Computed values

Compound	Symmetry	Case	lab value	Method	Remark	Result
trigonal Sn₂GeS₃Se₃	P3m1, #156	neutral sulfur-on-germanium antisite (S_Ge), calculated in a cell of 36 atoms	-	r2SCAN+D3(BJ)	-	calculated largest Eg near the Fermi energy 0.546 eV; calculated energy separation between the highest filled and lowest empty states 0.546 eV
BaLaZnNbO6	P1	neutral O vacancy (site 1 of 6), 40-atom cell	-	TASK	-	calculated largest Eg near the Fermi energy 2.182 eV; calculated energy separation between the highest filled and lowest empty states 2.182 eV
Cu2ZnSiS4	Pmn21	Pb substituting for Cu, 1 in 8	undoped Cu2ZnSiS4 (orthorhombic, wurtzite-derived, Pmn21): band gap = 3.04 eV	HSE12s	-	calculated largest Eg near the Fermi energy 1.677 eV; calculated energy separation between the highest filled and lowest empty states 0.375 eV; total spin moment ms of the cell 1 μ_B; maximum local spin moment 0.209 μ_B
MgSnC2O6	R-3	neutral O vacancy, 40-atom cell	-	TM	-	calculated largest Eg near the Fermi energy 2.665 eV; calculated energy separation between the highest filled and lowest empty states 2.665 eV
orthorhombic AgAlO₂	Pna2₁, #33	-	band gap = 2.95 eV (powder)	WC	-	calculated largest Eg near the Fermi energy 0.737 eV; calculated energy separation between the highest filled and lowest empty states 0.737 eV
monoclinic MgInF₅	C2/c, #15	neutral indium-on-magnesium antisite (In_Mg), calculated in a cell of 28 atoms	-	DFT-HSE06	-	calculated largest Eg near the Fermi energy 6.120 eV; calculated energy separation between the highest filled and lowest empty states 0.000 eV
rhombohedral YAgSSe	R3̄m, #166	-	-	DFT-r2SCAN	-	calculated largest Eg near the Fermi energy 1.952 eV; calculated energy separation between the highest filled and lowest empty states 1.952 eV
trigonal Cd₅HgSeTe₅	P3m1, #156	neutral vacancy on the cadmium sublattice (V_Cd) (site 5 of 5), calculated in a cell of 36 atoms	-	r2SCAN+rVV10	doubtful: the moment doesn't fit the electron count, so bands are partly filled on this k-mesh	calculated largest Eg near the Fermi energy 0.404 eV; calculated energy separation between the highest filled and lowest empty states 0.000 eV
GeO	-	two-dimensional structure	-	HISS	-	calculated largest Eg near the Fermi energy 4.158 eV; calculated energy separation between the highest filled and lowest empty states 4.158 eV
Ga3Al4P7	R3	neutral Al vacancy (site 1 of 2), 28-atom cell	-	DFT-r2SCAN	-	calculated largest Eg near the Fermi energy 1.292 eV; calculated energy separation between the highest filled and lowest empty states 0.298 eV
trigonal NaFeAlH₆	P312, #149	-	-	r2SCAN+rVV10	-	calculated largest Eg near the Fermi energy 1.688 eV; calculated energy separation between the highest filled and lowest empty states 1.688 eV
monoclinic CaAl₂O₄	P2₁/m, #11	substitutional hydrogen on the oxygen site (H_O) (site 3 of 4), doped with 12.5% hydrogen	-	DFT-HSE06	-	calculated largest Eg near the Fermi energy 5.173 eV; total spin moment ms of the cell 1 μ_B; maximum local spin moment 0.129 μ_B